With r²SCANh, we obtain for stannite Cu2CdSnS4 (I-42m) (+0.5% uniaxial strain along [100]) a computed band gap of 1.0 eV. Experimentally, unstrained Cu2CdSnS4 (I-42m) has an optical gap of 1.37 eV. Calculations on FeSiO3 (Pmma, No. 51) with r2SCAN yield a net magnetic moment of 0.8 μB per atom. With evGW0@r²SCAN, we obtain for ordered W0.75Mo0.25O3 (I4mm, No. 107) (+2.4% strain along the [100] axis, no transverse cell relaxation) a computed smallest direct gap of 1.139 eV and a median energy of the optical transitions of 5.242 eV. Calculations on SnAg2BeSe4 (I-42m, No. 121) ((001) in-plane biaxial strain of -1%) with r2SCAN yield a lattice constant a of 5.499 Å, a lattice constant c of 12.83 Å, a density of 5.644 g/cm³, a mean distance to the nearest neighbour of 2.394 Å, a shortest distance from Sn to its first shell of neighbours of 2.568 Å and a longest distance from Sn to its first shell of neighbours of 2.568 Å. Calculations on InGa5P6 (Pmm2) with r2SCAN yield a hole mass (harmonic mean over directions) of 0.271 m_e. With PBEsol, we obtain for TiCr2 (Fd-3m) a volume of 13 Å³ per atom. Measurements on TiCr2 (P63/mmc) find a volume of 14.05 Å³/atom (diffraction). With MACE-MPA-0 (machine-learned potential), we obtain for Hg4SrGe3 (P4/mmm, No. 123) a bulk modulus of 39 GPa. Calculations on BaCsAs (P-62m, No. 189) with SevenNet-0 (machine-learned potential) yield a lowest optical phonon at the zone centre (negative if imaginary) of -29.66 cm⁻¹.